Calculated properties

Compound & Space group & System & experiment & Theory & Remark & Result \\
\hline
AlInGaPSb₂ & P2₁, monoclinic & - & - & HSE06 & - & calculated max. energy gap near EF 0.915 eV; calculated energy separation between the highest filled and lowest empty states 0.915 eV \\
ordered In₀.₅Ga₀.₅As & P3m1, trigonal & (112̄0) slab, 6.3 Å slab & - & MACE-MPA-0 (machine-learned potential) & - & surface energy 0.42 J m⁻² \\
InAlN2 & I-42d & neutral In vacancy, 32-atom cell, from the pure elements & - & PBE+D3(BJ) & doubtful: it includes the strain energy of another functional's geometry & defect formation energy 5.71 eV \\
perovskite CdSnO₃ & - & - & band gap = 3.0 eV (powder) & PBE & - & calculated direct gap Eg,dir 0.656 eV \\
HfTiNbN₃ & Imm2, orthorhombic & (010) slab, 8.7 Å slab & - & LDA & doubtful: it includes the strain energy of another functional's geometry & surface energy 1.87 J m⁻² \\
M'-type YTaO₄ & - & - & YTaO4 (C2/c): optical gap = 5.0 eV (single crystal, absorption edge from Tauc plots of polarized transmittance) & PBEsol & - & calculated direct gap Eg,dir 4.367 eV \\
Ga4AlSb5 & Imm2 & (100) surface, 8.8 Å film & - & PET-OMat-S (machine-learned potential) & - & surface energy 0.47 J m⁻² \\
Hf2ZrS2Se4 & Cm & - & - & MACE-MPA-0+D3(BJ) (machine-learned potential) & - & G_Hill 25.92 GPa; Young's modulus (Voigt–Reuss–Hill average) 62.64 GPa \\
orthorhombic InS & - & - & volume = 23.29 Å³/atom (diffraction) & PBEsol & - & V/N 23.1 Å³ per atom \\
SnSi₅ & C2/m, monoclinic & In substituting for Sn, 25% In substitution & - & mBJ & - & calculated max. energy gap near EF 0.266 eV; calculated energy separation between the highest filled and lowest empty states 0.000 eV \\
SnGeSi₂O₈ & P1, triclinic & - & - & rigid-ion Morse (force field) & - & bulk modulus B 3 GPa \\
SrTiO3 & Amm2 & neutral Sr vacancy, 40-atom cell, from the pure elements & - & vdW-DF2 & doubtful: it includes the strain energy of another functional's geometry & defect formation energy 8.42 eV \\
Mo2S3Se & Pmn21 & neutral S vacancy (site 2 of 3), 24-atom cell, from the pure elements & - & rVV10 & doubtful: it includes the strain energy of another functional's geometry & defect formation energy 2.85 eV \\
NaLiSe & F4̄3m, cubic & (110) slab, 13.8 Å slab & - & PBEsol & doubtful: the cells may differ in a second way, such as a distortion that only some of them made, so their differences needn't come from the stated change & electron affinity χ 2.20 eV \\
ordered Ga₀.₅Al₀.₅ & R3̄m, rhombohedral & (101̄0) slab, 6.7 Å slab & - & RPBE & doubtful: it includes the strain energy of another functional's geometry & surface energy 0.47 J m⁻² \\
ordered chalcopyrite ZnSnP₂ & - & neutral P-site vacancy, 32-atom host supercell & - & optB88-vdW & doubtful: the moment doesn't fit the electron count, so bands are partly filled on this k-mesh & total spin magnetic moment of the cell 0.776 μ_B; max. atomic spin moment ms 0.113 μ_B \\
ordered Cd₀.₄Zn₀.₆S & R3m, rhombohedral & (112̄0) slab, 4.0 Å slab & - & PBE & - & average nearest-neighbor distance 2.332 Å; geometric slab thickness excluding atomic radii 2.582 Å; shortest interatomic distance d_min 2.262 Å \\
ordered MgS₀.₅Se₀.₅ & R3m, rhombohedral & neutral interstitial H atom, 32-atom host supercell & - & r2SCAN & - & maximum displacement of a host atom from its unrelaxed position 0.044 Å \\
MnP-type PdSi & Pnma, orthorhombic & - & volume = 14.65 Å³/atom (diffraction) & PBEsol & - & V/N 14.6 Å³ per atom \\
WMo2 & - & (001) film, about 13 Å thick ({110} on the underlying cubic axes), with Co for the outermost Mo & - & PW91 & - & total magnetic moment per atom 0.35 Bohr magnetons per atom \\
ordered In₀.₅Ga₀.₅P & Pmn2₁, orthorhombic & - & - & GFN1-xTB (tight binding) & - & largest normal-mode wavenumber at the simulation cell's Brillouin-zone center 356.5 cm-1 \\
monoclinic HfO₂ & P2₁/c, monoclinic & (010) slab, 10.3 Å slab & - & HSE06@PBE & - & IP 4.81 eV \\
Cr & Im3̄m, cubic & (111) slab, 7.3 Å slab & Cr (Im-3m): mean surface energy = 2.3 J/m² (solid-vapor, at the melting point) & ADP (force field) & - & surface energy 2.45 J m⁻² \\
β′-AgCd & - & - & a = 3.33 Å (β', B2, phase below 210 °C) & PBEsol & - & unit-cell parameter a 3.313 Å; mass density 10.06 g/cc; average nearest-neighbor distance 2.869 Å; shortest interatomic distance d_min 2.869 Å \\